BaCo10As6 (Pnma): theory against experiment

Volume: lab: 14.82 Å³/atom (diffraction) | calculated: r2SCAN 14.67 Å³/atom